First-principles data

LAK predicts that FeAg3F7 (Cmmm) (+3.6% shear strain between [100] and [001]) has a near-Fermi-level density of states (DOS, window half-width ≈ 0.4 eV) of 0.337 states/eV per atom, a spin polarisation near the Fermi level of 61.91 % and a maximum site-projected spin moment of 4.285 μ_B. SevenNet-l3i5 (machine-learned potential) predicts that Mn3WO8 (P2) (remark: not the ground state; without LO-TO splitting) has a highest optical phonon frequency at Γ of 735 cm-1. SevenNet-l3i5 (machine-learned potential) gives Sb2Te3 (R-3c) (+1% uniaxial strain along [1-100]) a mean atomic volume of 38.0 Å³/atom. In experiments on unstrained Sb2Te3 (R-3m), the volume is 31.97 Å³/atom (302 K, diffraction). DFT-LDA predicts that MoNi4 (I4/m) (+1.5% uniaxial strain along [110], other dimensions held) has a calculated E_gap of 0.00 eV. When unstrained MoNi4 (I4/m) is measured, the band gap is 0 eV (metallic, no gap). HSE06 hybrid DFT gives WIr3 (Pm-3m) a calculated E_gap of 0.00 eV. mBJ gives CaPb2Te3 (Immm) (-1% uniaxial strain along [010]) a calculated smallest direct gap of 1.750 eV. SCAN gives Au2Ge (Fm-3m) a mean atomic volume of 18.7 Å³/atom. DFT (PBEsol) gives Nb3Ta2Mo2 (R-3m) (remark: without LO-TO splitting) a highest optical phonon frequency at Γ of 230 cm-1. PET-OMat-S (machine-learned potential) gives UMn2Ge2 (I4/mmm) a mean atomic volume of 16.5 Å³/atom. Experimentally, it has a volume of 17.12 Å³/atom (diffraction). optB88-vdW predicts that Pd2Pt13 (P-1) has a calculated E_gap of 0.00 eV. DFT (PBEsol) predicts that Na3CaYSe4 (P-43m) has a lowest q = 0 optical phonon frequency ν_opt (minus sign if imaginary) of 40.83 cm-1, an average electronic part of the relative permittivity of 4.386, a direction-averaged n(0) of 2.094 and an extraordinary minus ordinary refractive index of 0.000. DFT (PBEsol) predicts that Cd2SeS (Pmc21) has a harmonic average of the effective mass of holes over crystal directions of 0.250 m0 and a median of the energy distribution of optical transitions of 4.761 eV. MACE-MPA-0 (machine-learned potential) predicts that Mn6Fe3Co2Ni (Cm) (Cm order with 67% unlike pairs) has a mean atomic volume of 10.6 Å³/atom. r2SCAN meta-GGA gives CrRuFeAl (F-43m) a length of lattice vector a of 5.862 Å, a D_calc of 7.780 g cm⁻³ and an avg. NN distance r_NN of 2.538 Å. DFT (PBEsol) gives LiH3N3C3O3Cl (R3m) a bulk modulus B_0 of 27 GPa. r2SCAN meta-GGA gives BaCrS2 (P4/nmm) (-3% biaxial strain in the (001) plane) a magnetic moment per atom of 1.00 μB per atom. r²SCAN+D3(BJ)-ATM predicts that C3H5N9 (P-1) (+3% biaxial strain in the (001) plane, other dimensions held) has an effective mass of electrons of 2.72 m0. AM05 predicts that Sr3Zn (P4/mmm) has a calculated E_gap of 0.00 eV. r²SCAN+rVV10 predicts that C21H12OS2 (P2/c) has a calculated smallest direct gap of 0.927 eV. HSE06 hybrid DFT predicts that Ca2Sc2O5 (P4/mmm) has an effective mass of electrons of 0.77 m0. TASK gives Sc3Sb2Bi (P63/mmc) a near-Fermi-level density of states (DOS, window half-width ≈ 0.4 eV) of 0.160 states/eV per atom. PBEsol+D3 predicts that C16H14IN3S2 (P1) (remark: doubtful) has a harmonic average of the effective mass of holes over crystal directions of 7.833 m0. WC gives ZnMg3S4 (P-43m) a heat of formation of -1.18 eV atom⁻¹. DFT (PBEsol) gives Au4Ag2Cd3 (C2/m) (-2.4% biaxial strain in the (010) plane, other dimensions held) a near-Fermi-level density of states (DOS, window half-width ≈ 0.2 eV) of 0.304 states/eV per atom, a strain energy E_s of 19.88 meV/atom and a mean in-plane stress σ_∥ (positive = tensile) of -7.966 GPa. rev-vdW-DF2 gives Cr2Te2BrI (Pmm2) (no spin) a length of lattice vector a of 3.480 Å, a lattice constant b of 5.137 Å, a cell length c of 8.611 Å, a D_calc of 6.104 g cm⁻³ and an avg. NN distance r_NN of 2.557 Å. MACE-MPA-0 (machine-learned potential) predicts that BaZrN2 (R-3m) (+0.8% biaxial strain in the (10-10) plane) has a strain energy E_s of 1.753 meV/atom and a mean in-plane stress σ_∥ (positive = tensile) of 2.135 GPa. HSE06 hybrid DFT gives Cu4ZnCdSn2S8 (C2) (+1% biaxial strain in the (001) plane) a longest Sn bond length in the first coordination shell of 2.444 Å and an ε_⊥ (normal to the (001) plane) of -0.749 %. DFT-LDA gives trigonal Se (P3121) (+4.5% shear strain between [11-20] and [0001]) (remark: doubtful: the result may owe much to the strain of another method's geometry) a calculated E_gap of 1.06 eV. Experimentally, unstrained Se (P3121) has a band gap of 1.74 eV. rev-vdW-DF2 gives 1T-SnSe2 (P-3m1) (+1.5% biaxial strain in the (10-10) plane, other dimensions held) an effective mass of electrons of 0.29 m0. Experimentally, SnSe2 (P-3m1) has an electron mass of 0.4 m_e (single crystal, effective mass, n-type, uncertainty 0.2). DFT (PBEsol) gives ScTlS2 (R-3m) a single-crystal elastic constant C13 of 36.27 GPa, a single-crystal elastic constant C33 of 110.8 GPa, a single-crystal elastic constant C44 of 33.83 GPa, a Poisson's ratio from the Hill-averaged bulk and shear moduli of 0.258, a longitudinal acoustic velocity (polycrystalline average) of 4.170 km s⁻¹ and a polycrystalline transverse sound velocity of 2.382 km s⁻¹. HSE06 hybrid DFT gives InGeP (R3m) (remark: doubtful: it includes the strain energy of another functional's geometry) a heat of formation of 0.08 eV atom⁻¹. rev-vdW-DF2 gives Sc3TeS2 (P-3m1) (at 2 GPa) a near-Fermi-level density of states (DOS, window half-width ≈ 0.4 eV) of 0.594 states/eV per atom.